Simulation summary

RbCs$_{3}$Cl$_{4}$ (Cmmm, No. 65) | PBEsol (remark: doubtful) | directionally averaged hole effective mass (harmonic mean) 1.662 mₑ
Al$_{3}$Sc$_{2}$GaN$_{6}$ (P3m1, No. 156) | PBEsol | elastic stiffness constant C$_{33}$ 543.2 GPa | elastic stiffness constant C$_{44}$ 142.7 GPa | Voigt-Reuss-Hill Poisson ratio ν$_{VRH}$ 0.222 | polycrystalline longitudinal elastic wave velocity v$_{l}$ 9.743 km s⁻¹ | speed of sound (shear waves, polycrystal) 5.827 km s⁻¹ | Debye temperature from elastic constants 907.7 K
Hg$_{3}$SSe$_{2}$ (Cc, No. 9) | r2SCAN | cell volume per atom 28.3 Å³ per atom
cubic antiperovskite Ca$_{3}$GeO, uniaxially strained by -0.75% along [001] | SCAN0 | theoretical E$_{g}$^dir 1.291 eV | strain energy 0.443 meV/atom | σ (uniaxial, tension positive) -0.984 GPa [experiment: unstrained Ca3GeO (Imma): band gap = 0.8 eV (powder, diffuse reflectance)]
BaHfBi2 (R-3m) | r2SCAN | density 8.892 g/cm^3 | nearest-neighbor distance averaged over all atoms 3.151 Å | cell length a 4.457 Å | unit-cell parameter c 23.90 Å | ⟨d$_{NN}$⟩ (Bi site, 3-fold coordination) 3.033 Å
Rb2BaSrI6 (R3) | r2SCAN | E$_{form}$ -2.03 eV atom⁻¹
In$_{4}$BSb$_{5}$ (R3m, No. 160) | HSE06 | mean density of states in a window of roughly ±0.2 eV centred on E$_{F}$ 0.046 states/eV per atom
blue gold (In$_{2}$Au) | LDA | cell volume per atom 22.5 Å³ per atom [experiment: volume = 22.91 Å³/atom (diffraction)]
CuFeC$_{5}$N$_{6}$O (I4mm, No. 107) | PBEsol | theoretical energy gap 0.96 eV
BiIn$_{4}$Sb$_{3}$ (I4mm, No. 107), at a pressure of 1.5 GPa | MACE-MPA-0 (machine-learned potential) | cell volume per atom 29.4 Å³ per atom
Pb$_{5}$Sn$_{3}$Rh$_{4}$ (P$\bar{4}$3m, No. 215), uniaxially strained by -1.2% along [110] | r2SCAN | density 10.79 g/cm^3 | nearest-neighbor distance averaged over all atoms 2.794 Å | shortest Pb–X distance (X in the first shell) 2.750 Å | longest Pb bond length in the first coordination shell 3.293 Å | average lateral strain 0.519 %
Ta$_{2}$HfO$_{7}$ (Pa$\bar{3}$, No. 205) | PBEsol | wavenumber of the lowest-lying optical phonon at the Brillouin zone centre (negative if imaginary) 39.89 1/cm | mean electronic dielectric constant ε$_{∞}$ 3.293 | directionally averaged long-wavelength refractive index 1.815 | optical birefringence (extraordinary minus ordinary) 0.000
SrCaCdAsSb (Cmc21), +1% uniaxial strain along [100] | PBEsol (remark: without LO-TO splitting) | highest Γ-point phonon frequency 217 1/cm
scheelite-type zirconium germanate | PBEsol | cell volume per atom 10.4 Å³ per atom [experiment: volume = 10.41 Å³/atom (diffraction)]
In6GaAlAs8 (R3m) | HSE06 | theoretical E$_{g}$^dir 0.510 eV
Sc3In2Al2N7 (R-3m), -1% biaxial strain in the (0001) plane | PBEsol | theoretical E$_{g}$^dir 1.052 eV
W$_{5}$Ti$_{2}$ (R$\bar{3}$m, No. 166) | PET-OMAD-S (machine-learned potential) | wavenumber of the lowest-lying optical phonon at the Brillouin zone centre (negative if imaginary) 114.3 1/cm
Tl$_{2}$AsBi (I$\bar{4}$2d, No. 122) | HSE06 | E$_{form}$ 0.12 eV atom⁻¹
Al$_{5}$In$_{2}$As$_{4}$Sb$_{3}$ (R3m, No. 160) | N12 | E$_{form}$ -0.12 eV atom⁻¹
Zn$_{2}$Ba$_{2}$AsSbF$_{2}$ (P4mm, No. 99), uniaxially strained by -1.5% along [100] | PET-MAD-S 1.6 (machine-learned potential) (remark: without LO-TO splitting) | highest Γ-point phonon frequency 260 1/cm
AuAgS$_{2}$ (C2/m, No. 12) | r2SCAN+SOC | theoretical energy gap 0.16 eV
Cu5AuIn2 (I4/mmm) | PET-OMAD-S (machine-learned potential) | E$_{form}$ 0.00 eV atom⁻¹
Ni$_{2}$Y$_{2}$Te (P$\bar{6}$m2, No. 187), +2% (0001) biaxial strain | AM05 | mean density of states in a window of roughly ±0.2 eV centred on E$_{F}$ 1.181 states/eV per atom
NbSc$_{2}$LiO$_{6}$ (R3, No. 146) | PBEsol0+SOC | elastic stiffness constant C$_{33}$ 165.4 GPa | elastic stiffness constant C$_{44}$ 62.42 GPa | Voigt-Reuss-Hill Poisson ratio ν$_{VRH}$ 0.254 | polycrystalline longitudinal elastic wave velocity v$_{l}$ 7.063 km s⁻¹ | speed of sound (shear waves, polycrystal) 4.057 km s⁻¹ | Debye temperature from elastic constants 598.8 K